DFT results

| formula | symmetry | system | method | remark | result | observed |
|---|---|---|---|---|---|---|
| MoO12W3 | P4, tetragonal | ε_biax = -3% in the (100) plane | GGA-PBEsol | without LO-TO splitting | highest Γ-point phonon frequency 1073 1/cm | - |
| O4SiSn | Cmmm, orthorhombic | at the lattice parameters of SnGeO4 | mBJ | - | computed lowest direct bandgap 2.473 eV | - |
| O5VW | Pmm2, orthorhombic | ε_biax = +1.5% in the (001) plane | GGA-PBE | - | first-shell V bond distance (max.) 1.784 Å; relative change in the (001) interplanar spacing -0.369 % | - |
| C3Ta2V | P-3m1, trigonal | - | r²SCAN | - | mass density 11.87 g/cm^3; mean nearest-neighbor separation 2.173 Å; lattice parameter along the a axis 3.107 Å; c lattice constant 7.514 Å; mean distance between the vanadium site and the 6 closest atoms 2.140 Å | - |
| GeZr2O6 | C2 | +1.5% uniaxial strain along [001], other dimensions held | mBJ | - | CBM effective mass 1.99 m₀ | - |
| AgAuCu2 | Pmm2, orthorhombic | - | GGA-PBE | doubtful: it includes the strain energy of another functional's geometry | ΔHf 0.08 eV per atom | - |
| MoSeTe | P6_3mc, hexagonal | - | PBE+D3(BJ) | without LO-TO splitting | highest Γ-point phonon frequency 322 1/cm | - |
| Fe2Pb3Tm12 | I4/mmm, tetragonal | - | GGA-PBE | - | volume per atom 26.8 Å3/atom | - |
| InGaAsSb | P3m1 | -1.2% biaxial strain in the (0001) plane | GGA-PBE | - | lattice parameter along the a axis 4.319 Å; c lattice constant 7.305 Å; mass density 5.365 g/cm^3; mean nearest-neighbor separation 2.642 Å; distance from arsenic to the closest atom in its first coordination shell 2.598 Å; first-shell As bond distance (max.) 2.675 Å | - |
| Mg6NPZn2 | P4/mmm, tetragonal | - | PET-OMat-S (machine-learned potential) | - | incompressibility 50 GPa | - |
| MnTe2 | Pa-3, cubic | - | GGA-PBE | doubtful | electronic density of states near the Fermi level (within about 0.4 eV) 0.718 states/eV per atom | - |
| Au2InSb3 | P3m1, trigonal | at 1.5 GPa | LDA | - | electronic density of states near the Fermi level (within about 0.2 eV) 0.509 states/eV per atom | - |
| HfMo2V | P2/m, monoclinic | - | r²SCAN | - | minimum optical phonon frequency ω_min at the Γ point (imaginary modes negative) 121.3 1/cm | - |
| O3-CoNaO2 | - | - | GW (G0W0@PBE) | - | computed energy gap 1.91 eV | - |
| TaNbP2 | Imm2 | Imm2 order with 33% unlike pairs | rev-vdW-DF2 | doubtful: it includes the strain energy of another functional's geometry | E_rel (reference: Imm2 ordering, 17% unlike pairs) -0.404 meV atom⁻¹ | - |
| In6Se7 | P2_1/m, monoclinic | [100] axis strained uniaxially by +1% | r²SCAN | - | volume per atom 26.5 Å3/atom | unstrained In6Se7 (P21): volume = 25.55 Å³/atom (diffraction) |
| LuO3Sc | P3m1, trigonal | - | GGA-PBE | - | mass density 7.260 g/cm^3; mean nearest-neighbor separation 2.166 Å; lattice parameter along the a axis 3.502 Å; c lattice constant 5.771 Å; mean distance between the lutetium site and the 7 closest atoms 2.319 Å | - |
| AsGa2P | Pmn2_1, orthorhombic | ε_biax = +2% in the (001) plane | GW (G0W0@PBE) | - | computed lowest direct bandgap 1.578 eV | GaP0.5As0.5 (alloy, F-43m): smallest direct gap = 2.04 eV (polycrystal, 1e+17 carriers per cm³, 300 K, electroreflectance) |
| Co5NiPd2 | P3m1, trigonal | - | MACE-MPA-0 (machine-learned potential) | - | volume per atom 12.2 Å3/atom | - |
| As4Mn5V | Cmc2_1, orthorhombic | - | GGA-PBE | - | magnetic moment 1.28 μB/atom | - |
| O6Si2Zr | C222, orthorhombic | at 12 GPa | HSE | - | computed energy gap 5.95 eV | - |
| AlGaIn2O6 | P-6m2, hexagonal | - | GGA-PBEsol | - | incompressibility 191 GPa | - |
| TaAl2 | Cmmm | - | LAK | - | electronic density of states near the Fermi level (within about 0.2 eV) 0.410 states/eV per atom | - |
| O5Ta2 | Cm, monoclinic | [001], [010] shear strain component = +1.5% | MACE-MPA-0 (machine-learned potential) | - | strain energy 0.457 meV atom⁻¹; shear component of the stress tensor 0.747 GPa | - |